Computed values

| compound | symmetry | method | remark | result | expt. |
|---|---|---|---|---|---|
| karrooite (magnesium dititanate) | - | r²SCAN | - | lattice thermal conductivity along a at 300 K by the Boltzmann equation in r2SCAN 10.85 W/(m K); lattice thermal conductivity along b at 300 K by the Boltzmann equation in r2SCAN 9.21 W/(m K); lattice thermal conductivity along c at 300 K by the Boltzmann equation in r2SCAN 9.62 W/(m K); free path beyond which half of the heat is carried at 300 K by the Boltzmann equation in r2SCAN 65.8 nm; mean lattice thermal conductivity with one isotope of each element at 300 K by the Boltzmann equation in r2SCAN 9.93 W/(m K); share of the heat-carrying phonons' scattering that is by four-phonon collisions at 300 K by the Boltzmann equation in r2SCAN 7.6 % | - |
| In2SnTe | I-42d | r²SCAN+rVV10 | - | lattice thermal conductivity along a at 300 K by the Boltzmann equation in r2SCAN 4.13 W/(m K); lattice thermal conductivity along b at 300 K by the Boltzmann equation in r2SCAN 4.13 W/(m K); lattice thermal conductivity along c at 300 K by the Boltzmann equation in r2SCAN 3.67 W/(m K); free path beyond which half of the heat is carried at 300 K by the Boltzmann equation in r2SCAN 97.6 nm; mean lattice thermal conductivity with one isotope of each element at 300 K by the Boltzmann equation in r2SCAN 4.00 W/(m K); share of the heat-carrying phonons' scattering that is by four-phonon collisions at 300 K by the Boltzmann equation in r2SCAN 22.0 % | - |
| Tb7RhBr12 | R-3 | r²SCAN | - | lattice thermal conductivity along a at 300 K by the Boltzmann equation in r2SCAN 0.57 W/(m K); lattice thermal conductivity along b at 300 K by the Boltzmann equation in r2SCAN 0.57 W/(m K); lattice thermal conductivity along c at 300 K by the Boltzmann equation in r2SCAN 0.58 W/(m K); free path beyond which half of the heat is carried at 300 K by the Boltzmann equation in r2SCAN 22.5 nm; mean lattice thermal conductivity with one isotope of each element at 300 K by the Boltzmann equation in r2SCAN 0.57 W/(m K); share of the heat-carrying phonons' scattering that is by four-phonon collisions at 300 K by the Boltzmann equation in r2SCAN 11.0 % | - |
| Cu2HgGeSeS3 | Cm | r²SCAN | - | lattice thermal conductivity along a at 300 K by the Boltzmann equation in r2SCAN 1.79 W/(m K); lattice thermal conductivity along b at 300 K by the Boltzmann equation in r2SCAN 1.62 W/(m K); lattice thermal conductivity along c at 300 K by the Boltzmann equation in r2SCAN 1.25 W/(m K); free path beyond which half of the heat is carried at 300 K by the Boltzmann equation in r2SCAN 50.1 nm; mean lattice thermal conductivity with one isotope of each element at 300 K by the Boltzmann equation in r2SCAN 1.50 W/(m K); share of the heat-carrying phonons' scattering that is by four-phonon collisions at 300 K by the Boltzmann equation in r2SCAN 25.8 % | - |
| Ga2BiAs | I-42d | r²SCAN+rVV10 | without scattering by electrons | lattice thermal conductivity along a at 300 K by the Boltzmann equation in r2SCAN 11.48 W/(m K); lattice thermal conductivity along b at 300 K by the Boltzmann equation in r2SCAN 11.48 W/(m K); lattice thermal conductivity along c at 300 K by the Boltzmann equation in r2SCAN 10.38 W/(m K); mean lattice thermal conductivity with one isotope of each element at 300 K by the Boltzmann equation in r2SCAN 11.16 W/(m K); lattice thermal conductivity in its best direction at 300 K by the Boltzmann equation in r2SCAN 11.48 W/(m K) | - |
| Sr3Lu4O9 | R3 | r²SCAN | - | lattice thermal conductivity along a at 300 K by the Boltzmann equation in r2SCAN 3.53 W/(m K); lattice thermal conductivity along b at 300 K by the Boltzmann equation in r2SCAN 3.53 W/(m K); lattice thermal conductivity along c at 300 K by the Boltzmann equation in r2SCAN 4.26 W/(m K); free path beyond which half of the heat is carried at 300 K by the Boltzmann equation in r2SCAN 60.6 nm; mean lattice thermal conductivity with one isotope of each element at 300 K by the Boltzmann equation in r2SCAN 3.77 W/(m K); share of the heat-carrying phonons' scattering that is by four-phonon collisions at 300 K by the Boltzmann equation in r2SCAN 10.2 % | - |
| Cu2ZnSnS4 | Pc | r²SCAN | - | lattice thermal conductivity along a at 300 K by the Boltzmann equation in r2SCAN 8.90 W/(m K); lattice thermal conductivity along b at 300 K by the Boltzmann equation in r2SCAN 8.20 W/(m K); lattice thermal conductivity along c at 300 K by the Boltzmann equation in r2SCAN 8.50 W/(m K); free path beyond which half of the heat is carried at 300 K by the Boltzmann equation in r2SCAN 187.7 nm; mean lattice thermal conductivity with one isotope of each element at 300 K by the Boltzmann equation in r2SCAN 8.46 W/(m K); share of the heat-carrying phonons' scattering that is by four-phonon collisions at 300 K by the Boltzmann equation in r2SCAN 17.0 % | Cu2ZnSnS4 (I-4): thermal conductivity 5.1 W/(m K) (single crystal, 295 K, 3-omega method), thermal conductivity 4.72 W/(m K) (300 K) |
| Ca2OSe | Pmmn | r²SCAN | - | lattice thermal conductivity along a at 300 K by the Boltzmann equation in r2SCAN 5.35 W/(m K); lattice thermal conductivity along b at 300 K by the Boltzmann equation in r2SCAN 8.25 W/(m K); lattice thermal conductivity along c at 300 K by the Boltzmann equation in r2SCAN 4.10 W/(m K); free path beyond which half of the heat is carried at 300 K by the Boltzmann equation in r2SCAN 12.8 nm; mean lattice thermal conductivity with one isotope of each element at 300 K by the Boltzmann equation in r2SCAN 6.05 W/(m K); share of the heat-carrying phonons' scattering that is by four-phonon collisions at 300 K by the Boltzmann equation in r2SCAN 9.3 % | - |
| SbO2F | Cc | r²SCAN | - | lattice thermal conductivity along a at 300 K by the Boltzmann equation in r2SCAN 13.91 W/(m K); lattice thermal conductivity along b at 300 K by the Boltzmann equation in r2SCAN 9.66 W/(m K); lattice thermal conductivity along c at 300 K by the Boltzmann equation in r2SCAN 11.53 W/(m K); free path beyond which half of the heat is carried at 300 K by the Boltzmann equation in r2SCAN 39.8 nm; mean lattice thermal conductivity with one isotope of each element at 300 K by the Boltzmann equation in r2SCAN 13.01 W/(m K); share of the heat-carrying phonons' scattering that is by four-phonon collisions at 300 K by the Boltzmann equation in r2SCAN 4.0 % | - |
| pyrite-type CdSe2 | Pa-3 | r²SCAN+rVV10 | - | lattice thermal conductivity along a at 300 K by the Boltzmann equation in r2SCAN 1.70 W/(m K); lattice thermal conductivity along b at 300 K by the Boltzmann equation in r2SCAN 1.70 W/(m K); lattice thermal conductivity along c at 300 K by the Boltzmann equation in r2SCAN 1.70 W/(m K); free path beyond which half of the heat is carried at 300 K by the Boltzmann equation in r2SCAN 24.7 nm; mean lattice thermal conductivity with one isotope of each element at 300 K by the Boltzmann equation in r2SCAN 1.71 W/(m K); share of the heat-carrying phonons' scattering that is by four-phonon collisions at 300 K by the Boltzmann equation in r2SCAN 11.5 % | - |
| Cs10Mo6N15 | R-3c | r²SCAN | without scattering by electrons; metallic, and in good metals electrons carry most of the heat; the lattice part leaves out scattering by electrons, so may be too high | lattice thermal conductivity along a at 300 K by the Boltzmann equation in r2SCAN 0.57 W/(m K); lattice thermal conductivity along b at 300 K by the Boltzmann equation in r2SCAN 0.57 W/(m K); lattice thermal conductivity along c at 300 K by the Boltzmann equation in r2SCAN 1.27 W/(m K); mean lattice thermal conductivity with one isotope of each element at 300 K by the Boltzmann equation in r2SCAN 0.80 W/(m K); lattice thermal conductivity in its best direction at 300 K by the Boltzmann equation in r2SCAN 1.27 W/(m K) | - |
| ZrSnO4 | Cmmm | r²SCAN | - | lattice thermal conductivity along a at 300 K by the Boltzmann equation in r2SCAN 24.22 W/(m K); lattice thermal conductivity along b at 300 K by the Boltzmann equation in r2SCAN 25.86 W/(m K); lattice thermal conductivity along c at 300 K by the Boltzmann equation in r2SCAN 39.16 W/(m K); free path beyond which half of the heat is carried at 300 K by the Boltzmann equation in r2SCAN 63.0 nm; mean lattice thermal conductivity with one isotope of each element at 300 K by the Boltzmann equation in r2SCAN 30.60 W/(m K); share of the heat-carrying phonons' scattering that is by four-phonon collisions at 300 K by the Boltzmann equation in r2SCAN 4.0 % | - |
| CsHoCdTe3 | Cmcm | r²SCAN+rVV10 | - | lattice thermal conductivity along a at 300 K by the Boltzmann equation in r2SCAN 1.61 W/(m K); lattice thermal conductivity along b at 300 K by the Boltzmann equation in r2SCAN 0.46 W/(m K); lattice thermal conductivity along c at 300 K by the Boltzmann equation in r2SCAN 1.16 W/(m K); free path beyond which half of the heat is carried at 300 K by the Boltzmann equation in r2SCAN 15.8 nm; mean lattice thermal conductivity with one isotope of each element at 300 K by the Boltzmann equation in r2SCAN 1.08 W/(m K); share of the heat-carrying phonons' scattering that is by four-phonon collisions at 300 K by the Boltzmann equation in r2SCAN 12.8 % | - |
| Cd4BeSe5 | I-4 | r²SCAN+rVV10 | - | lattice thermal conductivity along a at 300 K by the Boltzmann equation in r2SCAN 4.14 W/(m K); lattice thermal conductivity along b at 300 K by the Boltzmann equation in r2SCAN 4.14 W/(m K); lattice thermal conductivity along c at 300 K by the Boltzmann equation in r2SCAN 3.33 W/(m K); free path beyond which half of the heat is carried at 300 K by the Boltzmann equation in r2SCAN 166.2 nm; mean lattice thermal conductivity with one isotope of each element at 300 K by the Boltzmann equation in r2SCAN 3.91 W/(m K); share of the heat-carrying phonons' scattering that is by four-phonon collisions at 300 K by the Boltzmann equation in r2SCAN 17.6 % | - |
| Zn2SnGeP4 | I-4 | r²SCAN+rVV10 | - | lattice thermal conductivity along a at 300 K by the Boltzmann equation in r2SCAN 34.67 W/(m K); lattice thermal conductivity along b at 300 K by the Boltzmann equation in r2SCAN 34.67 W/(m K); lattice thermal conductivity along c at 300 K by the Boltzmann equation in r2SCAN 33.72 W/(m K); free path beyond which half of the heat is carried at 300 K by the Boltzmann equation in r2SCAN 448.8 nm; mean lattice thermal conductivity with one isotope of each element at 300 K by the Boltzmann equation in r2SCAN 38.02 W/(m K); share of the heat-carrying phonons' scattering that is by four-phonon collisions at 300 K by the Boltzmann equation in r2SCAN 10.0 % | - |
| Li4Ca2MgSi2N6 | C2/m | r²SCAN | - | lattice thermal conductivity along a at 300 K by the Boltzmann equation in r2SCAN 7.85 W/(m K); lattice thermal conductivity along b at 300 K by the Boltzmann equation in r2SCAN 6.33 W/(m K); lattice thermal conductivity along c at 300 K by the Boltzmann equation in r2SCAN 7.68 W/(m K); free path beyond which half of the heat is carried at 300 K by the Boltzmann equation in r2SCAN 22.3 nm; mean lattice thermal conductivity with one isotope of each element at 300 K by the Boltzmann equation in r2SCAN 7.51 W/(m K); share of the heat-carrying phonons' scattering that is by four-phonon collisions at 300 K by the Boltzmann equation in r2SCAN 8.0 % | - |
| La6WO12 | R-3 | r²SCAN | - | lattice thermal conductivity along a at 300 K by the Boltzmann equation in r2SCAN 3.36 W/(m K); lattice thermal conductivity along b at 300 K by the Boltzmann equation in r2SCAN 3.36 W/(m K); lattice thermal conductivity along c at 300 K by the Boltzmann equation in r2SCAN 4.44 W/(m K); free path beyond which half of the heat is carried at 300 K by the Boltzmann equation in r2SCAN 33.8 nm; mean lattice thermal conductivity with one isotope of each element at 300 K by the Boltzmann equation in r2SCAN 3.72 W/(m K); share of the heat-carrying phonons' scattering that is by four-phonon collisions at 300 K by the Boltzmann equation in r2SCAN 6.1 % | - |
| Ge4SeS3 | P-1 | r²SCAN+rVV10 | - | lattice thermal conductivity along a at 300 K by the Boltzmann equation in r2SCAN 5.07 W/(m K); lattice thermal conductivity along b at 300 K by the Boltzmann equation in r2SCAN 4.97 W/(m K); lattice thermal conductivity along c at 300 K by the Boltzmann equation in r2SCAN 1.99 W/(m K); free path beyond which half of the heat is carried at 300 K by the Boltzmann equation in r2SCAN 32.1 nm; mean lattice thermal conductivity with one isotope of each element at 300 K by the Boltzmann equation in r2SCAN 4.21 W/(m K); share of the heat-carrying phonons' scattering that is by four-phonon collisions at 300 K by the Boltzmann equation in r2SCAN 9.1 % | - |
| Mg2GaAsN4 | Pmn2_1 | r²SCAN | - | lattice thermal conductivity along a at 300 K by the Boltzmann equation in r2SCAN 66.66 W/(m K); lattice thermal conductivity along b at 300 K by the Boltzmann equation in r2SCAN 45.55 W/(m K); lattice thermal conductivity along c at 300 K by the Boltzmann equation in r2SCAN 65.06 W/(m K); free path beyond which half of the heat is carried at 300 K by the Boltzmann equation in r2SCAN 282.5 nm; mean lattice thermal conductivity with one isotope of each element at 300 K by the Boltzmann equation in r2SCAN 61.22 W/(m K); share of the heat-carrying phonons' scattering that is by four-phonon collisions at 300 K by the Boltzmann equation in r2SCAN 2.2 % | - |
| ErAsSe | Pnma | r²SCAN+rVV10 | without scattering by electrons; metallic, and in good metals electrons carry most of the heat; the lattice part leaves out scattering by electrons, so may be too high | lattice thermal conductivity along a at 300 K by the Boltzmann equation in r2SCAN 2.81 W/(m K); lattice thermal conductivity along b at 300 K by the Boltzmann equation in r2SCAN 8.69 W/(m K); lattice thermal conductivity along c at 300 K by the Boltzmann equation in r2SCAN 7.81 W/(m K); mean lattice thermal conductivity with one isotope of each element at 300 K by the Boltzmann equation in r2SCAN 6.59 W/(m K); lattice thermal conductivity in its best direction at 300 K by the Boltzmann equation in r2SCAN 8.69 W/(m K) | - |
| Y2HfS5 | Pnma | r²SCAN+rVV10 | - | lattice thermal conductivity along a at 300 K by the Boltzmann equation in r2SCAN 3.04 W/(m K); lattice thermal conductivity along b at 300 K by the Boltzmann equation in r2SCAN 4.27 W/(m K); lattice thermal conductivity along c at 300 K by the Boltzmann equation in r2SCAN 3.82 W/(m K); free path beyond which half of the heat is carried at 300 K by the Boltzmann equation in r2SCAN 40.6 nm; mean lattice thermal conductivity with one isotope of each element at 300 K by the Boltzmann equation in r2SCAN 3.75 W/(m K); share of the heat-carrying phonons' scattering that is by four-phonon collisions at 300 K by the Boltzmann equation in r2SCAN 2.9 % | - |
| lithium strontium orthosilicate | P3_121 | r²SCAN | - | lattice thermal conductivity along a at 300 K by the Boltzmann equation in r2SCAN 3.90 W/(m K); lattice thermal conductivity along b at 300 K by the Boltzmann equation in r2SCAN 3.90 W/(m K); lattice thermal conductivity along c at 300 K by the Boltzmann equation in r2SCAN 3.85 W/(m K); free path beyond which half of the heat is carried at 300 K by the Boltzmann equation in r2SCAN 28.7 nm; mean lattice thermal conductivity with one isotope of each element at 300 K by the Boltzmann equation in r2SCAN 3.91 W/(m K); share of the heat-carrying phonons' scattering that is by four-phonon collisions at 300 K by the Boltzmann equation in r2SCAN 4.1 % | - |
| NdMoO4Br | P-1 | r²SCAN | - | lattice thermal conductivity along a at 300 K by the Boltzmann equation in r2SCAN 1.09 W/(m K); lattice thermal conductivity along b at 300 K by the Boltzmann equation in r2SCAN 0.89 W/(m K); lattice thermal conductivity along c at 300 K by the Boltzmann equation in r2SCAN 1.21 W/(m K); free path beyond which half of the heat is carried at 300 K by the Boltzmann equation in r2SCAN 7.3 nm; mean lattice thermal conductivity with one isotope of each element at 300 K by the Boltzmann equation in r2SCAN 1.13 W/(m K); share of the heat-carrying phonons' scattering that is by four-phonon collisions at 300 K by the Boltzmann equation in r2SCAN 25.0 % | - |
| In4As3P | P-43m | r²SCAN+rVV10 | - | lattice thermal conductivity along a at 300 K by the Boltzmann equation in r2SCAN 29.28 W/(m K); lattice thermal conductivity along b at 300 K by the Boltzmann equation in r2SCAN 29.28 W/(m K); lattice thermal conductivity along c at 300 K by the Boltzmann equation in r2SCAN 29.28 W/(m K); free path beyond which half of the heat is carried at 300 K by the Boltzmann equation in r2SCAN 713.0 nm; mean lattice thermal conductivity with one isotope of each element at 300 K by the Boltzmann equation in r2SCAN 29.34 W/(m K); share of the heat-carrying phonons' scattering that is by four-phonon collisions at 300 K by the Boltzmann equation in r2SCAN 33.0 % | - |